DFT results

According to vdW-DF-C09, LaBN₂ (#166) (-0.75% (101̄0) biaxial strain) has a total energy per atom referenced to zero strain of 1.150 meV per atom and a mean in-plane stress (negative in compression) of -1.492 GPa.

At the r2SCANh level, Mg₄Te₃O (#215) shows a calculated band gap of 1.10 eV.

At the HSE06 level, the yttrium silver gold telluride Y₄Ag₃AuTe₂ (#44) shows a calculated band gap of 0.00 eV.

According to HSE06, the rubidium gold oxide RbAuO₂ (#63) has a V/N of 22.1 Å3/atom. Experimentally, RbAuO2 (Cmcm) has a volume of 20.89 Å³/atom (diffraction).

At the MS-B86bl level, Pb₄HgS₃Se₂ (#160) shows a V/N of 27.1 Å3/atom.

At the r²SCAN level, the Ir-In-Al compound Ir₃In₂Al (#123) (+1.2% (001) biaxial strain) shows an a of 3.054 Å, a lattice constant c of 10.17 Å, a D_calc of 14.59 g/cm³, an average distance from each atom to its closest neighbor of 2.704 Å, a shortest center-to-vertex distance in the Al coordination polyhedron of 2.611 Å and a longest center-to-vertex distance in the Al coordination polyhedron of 2.611 Å.

At the LDA level, CaBePH (#156) shows an effective mass of electrons of 0.73 mₑ.

According to GGA-PBEsol, the Ru-Ni-Al compound RuNi₃Al₄ (#123) has a K0 of 182 GPa.